Calculated properties

Q: What does HSE06 give for C₃NTi₂V₂ [R3̄m]?
A: The mean atomic volume is 9.1 Å^3/atom.

Q: What does M06-SX give for Ga₅InSe₃Te₃ [Cm]?
A: The calculated lowest direct bandgap is 1.787 eV.

Q: What does SevenNet-0 (machine-learned potential) give for Ag₂Co₂Ir₃ [Cm] (under biaxial strain of +0.8% in the (001) plane) (remark: doubtful: it relaxed to a cell whose proportions differ from the given one's by over 8%)?
A: The energy relative to the unstrained structure is 0.498 meV/atom and the half-trace of the in-plane stress tensor (compression negative) is 0.647 GPa.

Task: estimate the HSE03+SOC result for Cs2NaZnF6 [Fm-3m] (+1% biaxial strain in the (111) plane, other dimensions held).
Answer: calculated bandgap 0.00 eV

Task: estimate the MACE-MPA-0 (machine-learned potential) result for AlGa₂PTe₃ [Cm].
Answer: Voigt–Reuss–Hill shear modulus 19.94 GPa, isotropic Young's modulus in the Voigt–Reuss–Hill (VRH) scheme 51.27 GPa, νH 0.286, longitudinal sound speed in the polycrystalline material 3.725 km s⁻¹, shear sound speed (polycrystalline) 2.041 km s⁻¹ and Debye temperature (elastic) 221.1 K

Task: estimate the r2SCAN+D3(BJ) result for MoS₅Se₃W₂Zr [Pm] (ε_[100] = +0.5%, uniaxial).
Answer: mean atomic volume 20.0 Å^3/atom

Q: What does PBE give for NdNi10Ga3 [Fmm2]?
A: The length of lattice vector a is 11.27 Å, the b is 11.35 Å and the unit-cell edge length c is 11.50 Å.

Q: What does mBEEF give for CsBe4Sb3 [P4/mmm]?
A: The E_f is 0.03 eV atom⁻¹.

Q: What does PET-MAD-S 1.6 (machine-learned potential) give for AuMgY₂ [Fm3̄m]?
A: The Voigt–Reuss–Hill shear modulus is 22.82 GPa, the isotropic Young's modulus in the Voigt–Reuss–Hill (VRH) scheme is 60.67 GPa, the elastic stiffness constant C11 is 73.96 GPa, the elastic stiffness constant C12 is 51.90 GPa, the elastic stiffness constant C44 is 36.96 GPa and the νH is 0.329.

Task: estimate the PBEsol result for Cd₄MgO₅ [I4/m].
Answer: mean atomic volume 12.4 Å^3/atom

Q: What does WC give for CoPtPd2 [Pmmm]?
A: The net magnetic moment μ is 0.76 Bohr magnetons per atom.

Q: What does HSE06+D3 give for Sb2Ga2SSe5 [Cm]?
A: The calculated lowest direct bandgap is 1.118 eV.

Task: estimate the PET-OMAD-S (machine-learned potential) result for Ag₄Ba₂BiSn₃ [P4̄m2].
Answer: mean atomic volume 26.4 Å^3/atom

Measurements on C3S8 (P-1) at ambient pressure find a volume of 20.98 Å³/atom (diffraction).
Q: What does r2SCAN+D3(BJ) give for C3S8 [P-1] (at 6 GPa)?
A: The mean atomic volume is 16.5 Å^3/atom.

Task: estimate the SOGGA11 result for CrMnV₂ [Fm3̄m].
Answer: E_f -0.20 eV atom⁻¹

Q: What does SOGGA11-X give for CaCr₂S₄ [P2/m] (parallel spin configuration)?
A: The net magnetic moment μ is 0.86 Bohr magnetons per atom.

Q: What does HSE06 give for Ag₂BiIn₄SbSe₄ [C222]?
A: The calculated bandgap is 0.00 eV.

Q: What does PBEsol give for HfPdFeGa [F-43m] (remark: not the ground state)?
A: The bulk modulus B0 is 176 GPa.

Task: estimate the HSE06 result for AgCuGeS₃ [Cm].
Answer: calculated lowest direct bandgap 0.656 eV

Q: What does r2SCAN give for Co₄RuZr [F4̄3m] ((001) plane strained biaxially by +2%, remaining dimensions unchanged)?
A: The net magnetic moment μ is 1.29 Bohr magnetons per atom.

Q: What does PET-MAD-S 1.6 (machine-learned potential) give for vacancy-ordered double perovskite cesium hexabromotellurate (ε_[001] = -0.75%, uniaxial)?
A: The energy relative to the unstrained structure is 0.098 meV/atom and the uniaxial stress (tension positive) is -0.102 GPa.

Q: What does r2SCAN+D3(BJ) give for C2H18CdN2O12S2 [P-1] (at 1 GPa) (remark: doubtful)?
A: The hole conductivity effective mass (directional harmonic mean) is 3.837 m_e.

Task: estimate the PBEsol result for AuFeSb₄ [P2/m] (under biaxial strain of +3% in the (001) plane).
Answer: calculated bandgap 0.00 eV

Experimentally, MoS4W (alloy, P63/mmc) has a band gap of 1.4 eV (photoluminescence at ambient conditions).
Q: What does vdW-DF3-opt1 give for MoS₄W [Cmm2]?
A: The calculated bandgap is 0.89 eV.

Q: What does LDA (VWN) give for NdHI2 [R3m] (remark: not the ground state)?
A: The net magnetic moment μ is 0.75 Bohr magnetons per atom.

Q: What does PET-OMat-S (machine-learned potential) give for VSi [P213]?
A: The E_f is -0.43 eV atom⁻¹.

Q: What does SG4 give for Hf₃Se₇SnTe [P3m1] (under biaxial strain of +2.4% in the (0001) plane) (remark: doubtful: the average over energy may be far from the value at the Fermi level itself, and can even change the other way)?
A: The electronic density of states near the Fermi level (within about 0.4 eV) is 0.155 states/eV per atom.

Task: estimate the PBEsol result for CrCu₃ [Pmmn] (remark: not the ground state).
Answer: mean atomic volume 12.0 Å^3/atom

Task: estimate the SevenNet-l3i5 (machine-learned potential) result for Nb2NiAl3 [P63/mmc].
Answer: mean atomic volume 14.9 Å^3/atom

Q: What does r2SCAN+rVV10 give for MnSe₄Sn [P2/m] (uudd state)?
A: The electronic density of states near the Fermi level (within about 0.4 eV) is 0.226 states/eV per atom and the largest local magnetic moment (spin contribution) is 3.289 μB.

Q: What does HSE06 give for AgMo [Pmma]?
A: The calculated bandgap is 0.00 eV.

Task: estimate the BLYP+U result for a nanosheet of plutonium(III) bromide.
Answer: calculated bandgap 2.48 eV